Simulation summary

With SG4, we obtain for delafossite AgAlO2 in R-3m (+4.5% shear strain between [0001] and [11-20]) a static dielectric constant of 11. With DFT (PBEsol), we obtain for rhombohedral Na2SnTeO6 in R3, #146 (+2% strain applied along the [0001] axis) a static dielectric constant of 8. Calculations on monoclinic Ga4Al2AsP5 in Cm, #8 with DFT (PBEsol) yield a static dielectric constant of 12. With DFT (r2SCAN), we obtain for tetragonal Ca2BeN2 in I4/mmm, #139 a static dielectric constant of 14. With DFT (PBEsol), we obtain for Hf2Pt2GeSn in R3m a static dielectric constant of 20. Calculations on BaCu2GeS4 in P3121 (at 3 GPa) with DFT (PBEsol) (remark: doubtful) yield a static dielectric constant of 11. With DFT (PBEsol), we obtain for SrIn2O4 in Pnma (-1.2% uniaxial strain along [001]) a static dielectric constant of 15. In the lab, unstrained SrIn2O4 (Pnma) shows a static permittivity of 12.3 (polycrystal, 96.5% dense, microwave dielectric measurement). Calculations on tetragonal CuAl3As2S2 in P-4m2, #115 with DFT (r2SCAN) yield a static dielectric constant of 9. Calculations on LaScGeO5 in C2/c with DFT (r2SCAN) yield a static dielectric constant of 21. Calculations on tetragonal AgInSiSe4 in I-4, #82 with DFT (PBEsol) (remark: doubtful) yield a static dielectric constant of 12. With PBEsol+D3(BJ), we obtain for cubic SrCa3O4 in Pm-3m, #221 a static dielectric constant of 19. With DFT (r2SCAN), we obtain for BaPdO3 in C2/m a static dielectric constant of 20. Calculations on rhombohedral CsSbCl6 in R-3, #148 (-1.2% (0001) biaxial strain) with r²SCAN+D3(BJ)-ATM yield a static dielectric constant of 5. Calculations on monoclinic Ca5As7P in Cm, #8 with DFT (PBEsol) (remark: doubtful) yield a static dielectric constant of 20. Calculations on Mg2Cd2Se3S in Pmm2 with DFT (PBEsol) (remark: doubtful) yield a static dielectric constant of 29. Calculations on orthorhombic KHg2AlS4 in I222, #23 (under 0.5 GPa) with DFT (r2SCAN) yield a static dielectric constant of 9.